According to PBEsol, Nb3V2Cr [Cmmm] has a density of states within about 0.2 eV of the Fermi energy of 1.478 states/eV per atom.

At the OFR2 level, Ba2HgAuAs2 [P-6m2] shows a density of states within about 0.2 eV of the Fermi energy of 0.682 states/eV per atom.

According to r2SCAN, Mo2GeSn [R-3m] has a density of states within about 0.2 eV of the Fermi energy of 0.742 states/eV per atom.

According to r2SCAN, YAu4 [I4/mmm] has a density of states within about 0.2 eV of the Fermi energy of 0.354 states/eV per atom.

According to r2SCAN+SOC, NbVW [P-3m1] (+3.6% shear strain between [0001] and [1-100]) has a density of states within about 0.2 eV of the Fermi energy of 1.083 states/eV per atom, an elastic strain energy of 3.207 meV atom⁻¹ and a shear stress of 2.075 GPa.

At the v2-sregTM level, ZnGePAs [R3m] shows a density of states within about 0.2 eV of the Fermi energy of 0.055 states/eV per atom.

According to SG4, HfCu2 [P6/mmm] has a density of states within about 0.2 eV of the Fermi energy of 0.478 states/eV per atom and a mean carrier speed at the Fermi energy of 4.539 10⁵ m/s.

According to r2SCAN, HfPtNiZn [F-43m] ((111) in-plane biaxial strain of +2%, no out-of-plane cell relaxation) has a density of states within about 0.2 eV of the Fermi energy of 0.542 states/eV per atom, a mean carrier speed at the Fermi energy of 5.446 10⁵ m/s, an elastic strain energy of 14.31 meV atom⁻¹ and an average in-plane normal stress (+ tensile, − compressive) of 7.219 GPa.

At the r2SCAN level, Ti6InSn [P-6m2] shows a density of states within about 0.2 eV of the Fermi energy of 0.815 states/eV per atom.

According to PBEsol, V3Zn [Pm-3n] has a density of states within about 0.2 eV of the Fermi energy of 1.851 states/eV per atom, a polycrystalline shear modulus in the Voigt-Reuss-Hill approximation of 41.28 GPa, a Hill Young's modulus EH of 115.1 GPa, a single-crystal elastic constant C11 of 277.1 GPa, a single-crystal elastic constant C12 of 134.0 GPa and a single-crystal elastic constant C44 of 28.08 GPa.

According to PBEsol+U, EuC2 (europium dicarbide) [I4/mmm] (remark: doubtful: the result may owe much to the strain of another method's geometry) has a density of states within about 0.2 eV of the Fermi energy of 0.615 states/eV per atom, a mean carrier speed at the Fermi energy of 1.854 10⁵ m/s, a spin polarisation in the vicinity of the Fermi level of 84.14 % and a highest spin moment of any atom of 6.531 Bohr magnetons.

According to LDA, CaCu4P2 [R-3m] (ε_biax = +1% in the (0001) plane) has a density of states within about 0.2 eV of the Fermi energy of 0.195 states/eV per atom.

At the BEEF-vdW level, Ti3NbNi2 [P4/mmm] shows a density of states within about 0.2 eV of the Fermi energy of 1.415 states/eV per atom.

According to PBEsol, WC-type molybdenum phosphide (ε_biax = -3% in the (11-20) plane) has a density of states within about 0.2 eV of the Fermi energy of 0.409 states/eV per atom, a mean carrier speed at the Fermi energy of 5.991 10⁵ m/s, an elastic strain energy of 38.84 meV atom⁻¹ and an average in-plane normal stress (+ tensile, − compressive) of -14.75 GPa.

At the HSE06 level, RhNiAl2 [Cmmm] (remark: doubtful: it relaxed to a cell whose proportions differ from the given one's by over 8%) shows a density of states within about 0.2 eV of the Fermi energy of 0.279 states/eV per atom and a mean carrier speed at the Fermi energy of 8.146 10⁵ m/s.

According to HSE06, Ti2VMoC4 [R3m] has a density of states within about 0.2 eV of the Fermi energy of 0.335 states/eV per atom.

At the r2SCAN level, ZnNbF6 [P312] (pressurized to 10 GPa) shows a density of states within about 0.2 eV of the Fermi energy of 1.263 states/eV per atom.

At the r2SCAN+rVV10 level, NbNiSn [F-43m] (pressurized to 1.5 GPa) shows a density of states within about 0.2 eV of the Fermi energy of 1.113 states/eV per atom and a mean carrier speed at the Fermi energy of 2.463 10⁵ m/s.

According to r2SCAN, W4Mo [Fmmm] (+1.6% uniaxial strain along [010]) has a density of states within about 0.2 eV of the Fermi energy of 0.441 states/eV per atom, an elastic strain energy of 4.749 meV atom⁻¹ and a uniaxial stress (tension positive) of 6.106 GPa.

According to LDA, GeSn4C [Cm] has a density of states within about 0.2 eV of the Fermi energy of 0.146 states/eV per atom.

According to PBEsol, Ta2TiVC4 [Pmm2] has a density of states within about 0.2 eV of the Fermi energy of 0.864 states/eV per atom, a polycrystalline shear modulus in the Voigt-Reuss-Hill approximation of 83.60 GPa, a Hill Young's modulus EH of 227.8 GPa, a ν (Hill average) of 0.362, a longitudinal wave speed cL in a polycrystal of 6.229 km/s and a transverse sound velocity vt of the polycrystalline aggregate of 2.895 km/s.

At the r2SCAN+rVV10 level, TiCuZnGa [Pmmm] (constrained to the TiAuZnGa lattice) shows a density of states within about 0.2 eV of the Fermi energy of 0.714 states/eV per atom and a mean carrier speed at the Fermi energy of 3.744 10⁵ m/s.

At the vdW-DF3-opt2 level, Ga2AlPSb2 [P3m1] (ε_biax = +2% in the (10-10) plane) shows a density of states within about 0.2 eV of the Fermi energy of 0.048 states/eV per atom.

At the PBEsol+D3 level, Al (aluminum) [Fm-3m] (uniaxially strained by -1.2% along [111]) shows a density of states within about 0.2 eV of the Fermi energy of 0.376 states/eV per atom, a mean carrier speed at the Fermi energy of 14.88 10⁵ m/s, a direction-averaged ωp of 12.42 eV, an unscreened plasma energy in the basal plane of 12.52 eV, an ωp ∥ c of 12.22 eV and a product of resistivity and electron mean free path, averaged over directions of 5.014 10⁻¹⁶ Ω m². As measured, unstrained Al (Fm-3m) has a plasma energy of 14.9 eV, a plasma energy of 12.5 eV (Drude fit to optical data), a plasma energy of 12.3 eV (Drude fit to optical data) and a product of resistivity and mean free path of 7.6 10⁻¹⁶ Ω m² (single crystal, by Fuchs' model, residual resistivity against thickness).

At the PBEsol level, In4GaAsSb4 [R3m] (pressurized to 4.5 GPa) shows a density of states within about 0.2 eV of the Fermi energy of 0.039 states/eV per atom.

According to WC, HfCrPt4 [Pmmm] (remark: not the ground state) has a density of states within about 0.2 eV of the Fermi energy of 0.686 states/eV per atom, a spin polarisation in the vicinity of the Fermi level of 18.32 % and a highest spin moment of any atom of 1.942 Bohr magnetons.

At the mBEEF level, Ti2NbNi [P4/mmm] shows a density of states within about 0.2 eV of the Fermi energy of 0.997 states/eV per atom and a mean carrier speed at the Fermi energy of 3.259 10⁵ m/s.

According to r2SCAN, PdAuCoSn2 [P3m1] has a density of states within about 0.2 eV of the Fermi energy of 0.481 states/eV per atom.

At the PBEsol level, V4GaGe [P4/mmm] shows a density of states within about 0.2 eV of the Fermi energy of 0.766 states/eV per atom, a polycrystalline shear modulus in the Voigt-Reuss-Hill approximation of 90.30 GPa, a Hill Young's modulus EH of 232.7 GPa, a single-crystal elastic constant C11 of 265.0 GPa, a single-crystal elastic constant C12 of 165.9 GPa and a single-crystal elastic constant C13 of 120.3 GPa.

At the rVV10 level, ZrNbV4 [F-43m] (-1% uniaxial strain along [111]) shows a density of states within about 0.2 eV of the Fermi energy of 1.800 states/eV per atom.

According to HSEsol, RuCu2Ti [F-43m] has a density of states within about 0.2 eV of the Fermi energy of 0.204 states/eV per atom and a mean carrier speed at the Fermi energy of 4.949 10⁵ m/s.

According to HSE06, LuCo2Ge2 [I4/mmm] (uniaxially strained by +1.5% along [001]) has a density of states within about 0.2 eV of the Fermi energy of 0.227 states/eV per atom, an elastic strain energy of 2.128 meV atom⁻¹ and a uniaxial stress (tension positive) of 2.902 GPa.